Simulation summary

NaHS in P2<sub>1</sub>/m, No. 11 ([001]–[010] shear strain: +5.4%) was studied in PBEsol (remark: without LO-TO splitting), where its maximum zone-center phonon frequency (no LO-TO splitting) equals 2498 cm^-1.
Within LAK, Ru<sub>2</sub>Ga<sub>3</sub> in P6<sub>3</sub>/mmc, No. 194 is found to have an average DOS within approximately ±0.2 eV of the Fermi level of 0.405 states/eV per atom.
GaAlP<sub>2</sub> in P-4m2, No. 115 was studied in MACE-MPA-0+D3(BJ) (machine-learned potential), where its V/N equals 20.2 Å³/atom.
Within PBE, Re<sub>3</sub>B in Cmcm, No. 63 (at p = 6 GPa) is found to have a V/N of 12.3 Å³/atom. Experiment gives Re3B (Cmcm) at ambient pressure a volume of 12.21 Å³/atom (diffraction).
In<sub>2</sub>PSb in R3m, No. 160 (at p = 4 GPa) was studied in PBE, where its volumetric change equals -7.195 %.
Within WC, a sheet of Sb2SeTe2 (remark: doubtful) is found to have an electron affinity of 4.15 eV.
BAl<sub>7</sub>N<sub>8</sub> in P3m1, No. 156 was studied in HSE06@PBE, where its calculated energy gap equals 5.23 eV.
TaCu in C2/m, No. 12 (biaxially strained by +2% in the (010) plane) was studied in PBE, where its V/N equals 15.8 Å³/atom.
Within LDA, GaAl<sub>2</sub>As<sub>3</sub> in I-4m2, No. 119 (with the lattice vectors of GaAl<sub>2</sub>P<sub>3</sub>) is found to have a calculated energy gap of 1.14 eV.
L12 PtCu<sub>3</sub> was studied in optB88-vdW, where its wavenumber of the lowest-lying optical phonon at the Brillouin zone centre (negative if imaginary) equals 128.8 cm^-1.
Within GW (G0W0 from PBE), TaSbO<sub>5</sub> in Pm, No. 6 is found to have a calculated energy gap of 2.93 eV.
TiSi<sub>3</sub>O<sub>8</sub> in C2, No. 5 (with the lattice vectors of GeSi<sub>3</sub>O<sub>8</sub>) was studied in PBE, where its average nearest-neighbor distance equals 1.644 Å and its average distance from the Ti site to its 4 nearest neighbors equals 1.814 Å.